| Crystal | Space group | Case | Method | Remark | Result | lab value |
|---|---|---|---|---|---|---|
| F6 Th1 Tl2 | P6̄2m, #189 | - | DD-r2SCANH | - | computed widest gap near the Fermi level 6.110 eV; computed gap between filled and empty levels 6.110 eV | - |
| Ga2 N4 Sc1 Y1 | P2/m, #10 | neutral missing Sc atom, 32-atom cell | HSE | - | computed widest gap near the Fermi level 2.654 eV; computed gap between filled and empty levels 0.000 eV | - |
| carbon | R3̄m, #166 | substitutional P atom (site 1 of 2), 1 in 64 | B1WC | doubtful | computed widest gap near the Fermi level 0.486 eV; computed gap between filled and empty levels 0.486 eV | undoped C (diamond, Fd-3m): band gap = 5.33 eV (indirect) |
| ordered Hf₀.₈Ti₀.₂S₂ | P3̄m1, #164 | - | r2SCAN+D3(BJ) | - | computed widest gap near the Fermi level 0.692 eV; computed gap between filled and empty levels 0.692 eV | - |
| GaAl7Sb8 | P1 | neutral Al vacancy (site 2 of 7), 48-atom cell | AM05 | - | computed widest gap near the Fermi level 0.809 eV; computed gap between filled and empty levels 0.000 eV | - |
| MgTe2 | Pnnm | Be substituting for Mg, 1 in 16 | HSE12 | - | computed widest gap near the Fermi level 1.650 eV; computed gap between filled and empty levels 1.650 eV | - |
| ordered Cs₀.₅K₀.₅ClF | I4mm, #107 | neutral missing Cl atom (5-fold site), 30-atom cell | HISS | doubtful | computed widest gap near the Fermi level 4.017 eV | - |
| Ca2 Ga2 O5 | Ima2, #46 | Lu on the Ca site, 25% Lu | HSE | - | computed widest gap near the Fermi level 3.419 eV; computed gap between filled and empty levels 0.000 eV | - |
| Cd1 Te3 Zn2 | P3m1, #156 | - | DD-r2SCANH | - | computed widest gap near the Fermi level 1.994 eV; computed gap between filled and empty levels 1.994 eV | - |
| Ge11 Sn1 | P31m, #157 | Si on the Ge site (site 3 of 5), 1 in 66 | HISS | - | computed widest gap near the Fermi level 0.726 eV; computed gap between filled and empty levels 0.726 eV | - |
| α-vanadia | - | P on the vanadium site, 1 in 8 | HSE | - | computed widest gap near the Fermi level 3.079 eV; computed gap between filled and empty levels 3.079 eV | undoped V2O5 (orthorhombic layered (Pmmn)): optical gap = 2.38 eV (optical reflectance) |
| ordered Ga₀.₂₅Al₀.₇₅P₀.₂₅As₀.₇₅ | P3m1, #156 | neutral missing Ga atom, 32-atom cell | HSE | doubtful: a hybrid seldom loses a moment, so this one has probably kept a false state from its start | computed widest gap near the Fermi level 1.397 eV; computed gap between filled and empty levels 0.000 eV; net spin moment of the cell 0.000 μB; largest spin moment on one atom 0.000 μB | - |
| KNa2SbCl6 | R3 | Mg substituting for Na (site 1 of 2), 1 in 8 | r²SCAN | - | computed widest gap near the Fermi level 3.136 eV; computed gap between filled and empty levels 0.000 eV | - |
| PbGe2Br6 | R-3m | neutral Li interstitial, 36-atom cell | LDA | doubtful: the cells may differ in a second way, such as a distortion that only some of them made, so their differences needn't come from the stated change | computed widest gap near the Fermi level 1.834 eV | - |
| defect stannite ZnGa2Se4 | I-42m | - | DD-RSH-CAM | - | computed widest gap near the Fermi level 2.423 eV; computed gap between filled and empty levels 2.423 eV | band gap = 2.32 eV (defective stannite, single crystal, 298 K, optical absorption) |
| As1 Ga5 In2 P6 | P1, #1 | - | HSE | - | computed widest gap near the Fermi level 1.832 eV; computed gap between filled and empty levels 1.832 eV | - |
| ordered Mg₀.₅Hg₀.₅O | R3̄m, #166 | Ca on the Mg site, 1 in 13 | GGA-PBEsol | - | computed widest gap near the Fermi level 1.993 eV; computed gap between filled and empty levels 1.993 eV | - |
| In2 Mg3 O8 Sn1 | Cm, #8 | neutral Mg-on-In antisite (site 1 of 2), 28-atom cell | optB86b-vdW | - | computed widest gap near the Fermi level 1.726 eV; computed gap between filled and empty levels 0.000 eV | - |
| Y2Sc4AlN7 | R-3m | - | GW (G₀W₀@HSE06) | - | computed widest gap near the Fermi level 0.952 eV; computed gap between filled and empty levels 0.952 eV | - |
| In3GaAl4N8 | P-4 | - | DSH | - | computed widest gap near the Fermi level 3.356 eV; computed gap between filled and empty levels 3.356 eV | - |
| silver gallium ditelluride | I4̄2d, #122 | In on the Ag site, 1 in 8 | HSE | - | computed widest gap near the Fermi level 0.610 eV; computed gap between filled and empty levels 0.000 eV | undoped AgGaTe2 (chalcopyrite, I-42d): band gap = 1.31 eV (300 K, direct) |
| Cr5 K1 Se8 | C2/m, #12 | - | HSE03 | - | computed widest gap near the Fermi level 0.780 eV; computed gap between filled and empty levels 0.780 eV; largest spin moment on one atom 3.159 μB | - |
| Ge1 Na1 Sb1 | P6₃mc, #186 | - | PBEsol0 | doubtful | computed widest gap near the Fermi level 0.976 eV; computed gap between filled and empty levels 0.976 eV | - |
| ordered Rb₀.₈K₀.₂F | Immm, #71 | neutral missing F atom (site 2 of 3), 30-atom cell | sX-LDA | doubtful: a hybrid seldom loses a moment, so this one has probably kept a false state from its start | computed widest gap near the Fermi level 6.720 eV; computed gap between filled and empty levels 0.000 eV; net spin moment of the cell 0.000 μB; largest spin moment on one atom 0.000 μB | - |
| thallium tetrafluoroaluminate | C2/c, #15 | neutral missing Al atom, 24-atom cell | HSE | - | computed widest gap near the Fermi level 3.812 eV; computed gap between filled and empty levels 0.000 eV | - |
| Cs2PaF7 | C2/c | neutral Li interstitial, 40-atom cell | HSE | - | computed widest gap near the Fermi level 5.756 eV; computed gap between filled and empty levels 0.226 eV; net spin moment of the cell 1 μB; largest spin moment on one atom 0.630 μB | - |
| zirconium trisulphide | P2₁/m, #11 | C on the S site (site 1 of 3), 1 in 24 | AK13 | - | computed widest gap near the Fermi level 1.282 eV; computed gap between filled and empty levels 1.282 eV | undoped ZrS3 (P21/m): band gap = 1.91 eV |
| Al1 O4 W1 | C2/m, #12 | P on the O site (site 1 of 3), 4.17% P | HSE | doubtful | computed widest gap near the Fermi level 1.553 eV | - |
| Mg2BiPO6 | Cmcm | - | DD-r2SCANH | - | computed widest gap near the Fermi level 6.537 eV; computed gap between filled and empty levels 6.537 eV | - |
| Na1 O2 Tl1 | P6₃/mmc, #194 | neutral missing O atom, 32-atom cell | HSEsol | - | computed widest gap near the Fermi level 1.052 eV; computed gap between filled and empty levels 1.052 eV | - |
| Ac1 H1 O2 | P2₁, #4 | Lu on the Ac site, 1 in 8 | HSE | - | computed widest gap near the Fermi level 4.932 eV; computed gap between filled and empty levels 4.932 eV | - |
| Be1 C1 N2 | I4̄m2, #119 | - | DSH | - | computed widest gap near the Fermi level 6.416 eV; computed gap between filled and empty levels 6.416 eV | - |